First-principles data

With PBE0, we obtain for K2Mg(CO3)(HCO3)2·H2O (space group P1) a magnetic moment of 0.00 Bohr magnetons per atom.
With DFT (r2SCAN), we obtain for ZrNbSi (space group I4/mmm) a volume per atom of 18.1 A^3/atom.
With DFT (r2SCAN), we obtain for Cu₅Ga₃O₈ (space group R-3m) a heat of formation of -1.29 eV per atom.
Calculations on RbHfF5 (space group P4/mmm) with hybrid DFT (HSE06) yield a computed band-gap energy of 8.54 eV.
With DFT (r2SCAN), we obtain for RbBaFe2O3N (space group P-1) a mass density of 4.97 g cm⁻³, an energy above the lowest-energy combination of other phases of 21 meV atom⁻¹ and a cohesive energy of 4.77 eV per atom.
With DFT (r2SCAN), we obtain for BaGa₂Ge₂ (space group I4/mmm) a mass density of 5.93 g cm⁻³, an energy above the lowest-energy combination of other phases of 102 meV atom⁻¹, a cohesive energy of 3.48 eV per atom and a N(EF) of 0.33 per eV per atom.
Calculations on Cs2Au2SnS4 (space group Fddd) with DFT-PBE yield a magnetic moment of 0.00 Bohr magnetons per atom.
With HSE06+D3, we obtain for Cs₅(O₂)F₅ (space group Cmmm) a volume per atom of 25.9 A^3/atom.
With r2SCAN+rVV10, we obtain for As₂SeS₂ (space group Cmc2₁) a minimum optical phonon frequency at q = 0 of 42 cm^-1 and a highest phonon frequency at Γ with the non-analytical term correction of 381 cm^-1.
With DFT (r2SCAN), we obtain for cadmium metaborate (space group P2₁/c) a mass density of 4.43 g cm⁻³, an energy above the lowest-energy combination of other phases of 34 meV atom⁻¹ and a cohesive energy of 5.77 eV per atom.
With DFT-PBE, we obtain for tetragonal Ruddlesden-Popper Sr₃Hf₂O₇ (space group I4/mmm) a volume per atom of 15.0 A^3/atom.
With DFT (r2SCAN), we obtain for SrTa₄O₁₁ (space group Cmmm) a volume per atom of 13.7 A^3/atom. As measured, SrTa4O11 (P6322) has a volume of 13.05 Å³/atom (295 K, diffraction).